Compound, Space group, Case, Theory, Result, observed
rhombohedral osmium(VI) fluoride (OsF₆), R3̄, -, rVV10, net magnetic moment μ 0.29 μ_B/atom, -
monoclinic CoNbHfSi₂, C2/m, -, MVS, density of states within about 0.2 eV of the Fermi energy 0.541 states/eV per atom, -
hexagonal Ni₂Au₃Sr, P6/mmm, -, PBEsol, bulk elastic modulus 125 GPa, -
rhombohedral CuNa₄Cl₅, R3m, -, MACE-MPA-0 (machine-learned potential), ΔHf -1.55 eV atom⁻¹, -
rhombohedral Pb₄Hg₃S₃Se₄, R3m, -, HSE06, theoretical minimum vertical band gap 0.949 eV, -
cubic ZnCdK₂F₆, Fm3̄m, -, HSE06, conduction-band effective mass 0.47 m_0, -
MgCd6ZnS8, P-42m, at 1 GPa, TM, conduction-band effective mass 0.17 m_0, -
B1 indium(III) arsenide, -, at 1 GPa, MACE-MPA-0 (machine-learned potential), cell volume per atom 23.0 A^3/atom, InAs (F-43m) at ambient pressure: volume 27.79 Å³/atom (diffraction)